Calculated properties

Within PBE, zinc telluride (ZnTe) [#216] (+3.6% isotropic strain within the (001) plane) is found to have a computed E_g (direct) of 0.758 eV. In experiments on unstrained ZnTe (F-43m), the band gap is 2.26 eV (bulk). Ru4GeSi3 [R3] was studied in PET-OMat-S (machine-learned potential), where its G_VRH equals 83.13 GPa, its Hill Young's modulus E_H equals 217.1 GPa, its elastic constant C11 equals 319.4 GPa, its elastic constant C12 equals 132.4 GPa, its elastic constant C13 equals 109.8 GPa and its elastic constant C33 equals 335.6 GPa. Within PBE, HfTaGe2Si2 [#5] is found to have a DOS within ~0.2 eV of E_F of 0.279 states/eV per atom. Within GFN1-xTB (tight binding), ordered Ge0.9Si0.1 [#160] (uniaxially strained by +2% along [11-20]) is found to have a ΔE vs. the undeformed cell of 2.677 meV atom⁻¹ and a uniaxial tensile stress (negative in compression) of 1.726 GPa. Within PBEsol, LN (LiNbO3) [#12] is found to have a ΔE (vs. R3c phase) of 49.48 meV atom⁻¹. WMo2 [#69] ((001) biaxial strain, ε_∥ = +1.5%, ε_⊥ = 0) was studied in EAM (force field), where its ΔE vs. the undeformed cell equals 13.83 meV atom⁻¹ and its mean in-plane stress σ_∥ (positive = tensile) equals 9.019 GPa. Within PBEsol, Ag3Zn3Sn2 [Pm] (+1% biaxial strain in the (010) plane) is found to have an atomic volume of 18.5 A^3/atom. Within PET-OMat-S (machine-learned potential), SrLi4CTe [#160] (pressurized to 6 GPa) is found to have a lowest q = 0 optical phonon frequency ν_opt (minus sign if imaginary) of 82.47 cm⁻¹. sodium bismuth sulfide (NaBiS2) [#166] (-1.5% isotropic strain within the (0001) plane) was studied in PBE, where its lowest q = 0 optical phonon frequency ν_opt (minus sign if imaginary) equals 88.48 cm⁻¹. Within PBE, CoNi2Cu [#12] (+2% isotropic strain within the (001) plane) is found to have a computed bandgap of 0.00 eV. PtCo5Pd2 [#156] was studied in PBEsol, where its magnetic moment per atom equals 1.13 μ_B/atom. Within EAM (force field), bcc iron [#229] (-2% isotropic strain within the (001) plane) is found to have an atomic volume of 11.6 A^3/atom. Measurements on unstrained Fe (Im-3m) find a volume of 11.78 Å³/atom (298 K, diffraction). WC-type niobium mononitride was studied in PBEsol (remark: without LO-TO splitting), where its ω_max(Γ) equals 541 cm⁻¹. NbMoS3Se [#156] was studied in LDA, where its DOS within ~0.2 eV of E_F equals 0.462 states/eV per atom. Within PBEsol, TiWCP [#160] (+2.4% isotropic strain within the (10-10) plane) is found to have a strain component in the direction normal to (10-10) of -1.618 %. Within PBEsol, InGa3Al2P2As4 [P1] (+2% uniaxial strain along [100]) is found to have a maximum first-shell bond length around arsenic of 2.610 Å and a ⟨ε_⊥⟩ of -0.486 %. Within PBEsol, WMo2N3 [#12] (ordering with C2/m symmetry, 50% of pairs unlike) is found to have a computed bandgap of 0.00 eV. Within CHGNet 0.3.0+D3(BJ) (machine-learned potential), a 2D slab of gallium(II) selenide (GaSe) (remark: without LO-TO splitting) is found to have an ω_max(Γ) of 209 cm⁻¹. Within PBEsol, CSi9 [Imm2] is found to have a DOS within ~0.2 eV of E_F of 0.040 states/eV per atom. Within PET-OMat-S (machine-learned potential), Al3AsSb2 [#44] (+2.4% isotropic strain within the (001) plane) is found to have a lowest q = 0 optical phonon frequency ν_opt (minus sign if imaginary) of 67.72 cm⁻¹. NbMoAl6 [#187] was studied in PBEsol, where its DOS within ~0.2 eV of E_F equals 0.644 states/eV per atom. LiLaTe2O8 [#82] was studied in PBEsol, where its formation enthalpy equals -1.69 eV atom⁻¹. Within WC, Rb2CaH4 [I4/mmm] (-3% biaxial strain in the (110) plane) is found to have a lowest q = 0 optical phonon frequency ν_opt (minus sign if imaginary) of 60.11 cm⁻¹. Within PBE, Sc4AlN5 [I4/mmm] (-2% uniaxial strain along [100]) is found to have a ΔE vs. the undeformed cell of 5.615 meV atom⁻¹ and a uniaxial tensile stress (negative in compression) of -8.062 GPa.